Simulation summary

Crystal & Space group & Case & Theory & Result & expt. \\
\hline
N$_{3}$NbTa$_{2}$ & Pmm2 & +3% uniaxial strain along [010] & PBEsol & unit cell dimension a 2.881 angstrom; b lattice parameter 9.252 angstrom; lattice constant c 5.130 angstrom; volumetric mass density 12.07 g/cm3; mean nearest-neighbour (NN) spacing 2.078 angstrom; shortest Ta–neighbor distance in the first coordination shell 2.022 angstrom & - \\
B2 CoAl & Pm-3m & at 12 GPa & PBEsol & average volume per atom 10.6 Å3/atom & - \\
bcc Cs & - & - & optB88-vdW & average volume per atom 104.2 Å3/atom & volume = 111.66 Å³/atom (78 K, diffraction) \\
ordered In$_{0.5}$Ga$_{0.5}$P$_{0.5}$As$_{0.5}$ & R3m & +1.5% biaxial strain in the (0001) plane & LDA & elastic strain energy 4.432 meV atom⁻¹; mean in-plane stress σ$_{∥}$ (positive = tensile) 2.039 GPa & - \\
Sn & P6$_{3}$/mmc & +0.8% biaxial strain in the (11-20) plane & PBEsol & density of states N(E) averaged over approximately E$_{F}$ ± 0.2 eV 0.051 states/eV per atom; elastic strain energy 1.180 meV atom⁻¹; mean in-plane stress σ$_{∥}$ (positive = tensile) 0.644 GPa & - \\
TiCrC2 & R-3m & -3.6% uniaxial strain along [0001] & PBE & average volume per atom 9.0 Å3/atom & - \\
GeS$_{2}$ & Ibam & +2.4% biaxial strain in the (001) plane, other dimensions held & HSE06+D3(BJ) & calculated band gap 3.20 eV & unstrained GeS2 (amorphous): optical gap = 3.07 eV (298 K, Tauc gap) \\
Ga$_{3}$InN$_{3}$Sb & Pmm2 & +1.6% uniaxial strain along [100] & PBE & calculated band gap 0.00 eV & - \\
AsGa$_{6}$P$_{4}$Sb & Cm & - & GFN1-xTB (tight binding) & Hill shear modulus 33.79 GPa; Hill-averaged Young's modulus 86.26 GPa; VRH Poisson's ratio 0.276; hardness (Vickers, empirical estimate) 5.103 GPa; polycrystalline longitudinal elastic wave velocity v$_{l}$ 5.032 km s⁻¹; shear sound speed (polycrystalline) 2.797 km s⁻¹ & - \\
GeN$_{4}$Si$_{2}$ & Imma & -0.8% biaxial strain in the (001) plane & PBE & unit cell dimension a 5.577 angstrom; b lattice parameter 5.597 angstrom; lattice constant c 8.013 angstrom; volumetric mass density 4.908 g/cm3; mean nearest-neighbour (NN) spacing 1.832 angstrom; shortest N–neighbor distance in the first coordination shell 1.781 angstrom & - \\
CdNa$_{2}$Se$_{2}$ & Ibam & - & PBEsol & conduction-band effective mass 0.17 m₀ & - \\
O$_{8}$Si$_{3}$Zr & P$\bar{4}$m2 & at 12 GPa & RPBE & average volume per atom 9.9 Å3/atom & - \\
O$_{2}$Ru & P4$_{2}$/mnm & - & LDA (VWN) & density of states N(E) averaged over approximately E$_{F}$ ± 0.2 eV 0.567 states/eV per atom & - \\
Co4NiSi10 & Immm & at 4 GPa & GFN1-xTB (tight binding) & average volume per atom 13.5 Å3/atom & - \\
ordered Sc$_{0.8}$In$_{0.2}$N & R$\bar{3}$m & - & SevenNet-l3i5+D3(BJ) (machine-learned potential) & Hill shear modulus 121.8 GPa; Hill-averaged Young's modulus 303.5 GPa; second-order elastic constant C$_{11}$ 375.1 GPa; second-order elastic constant C$_{12}$ 116.3 GPa; second-order elastic constant C$_{13}$ 110.9 GPa; second-order elastic constant C$_{33}$ 364.2 GPa & - \\
InGaAl2O6 & R3 & +1% biaxial strain in the (0001) plane, other dimensions held & PBE & conduction-band effective mass 0.28 m₀ & - \\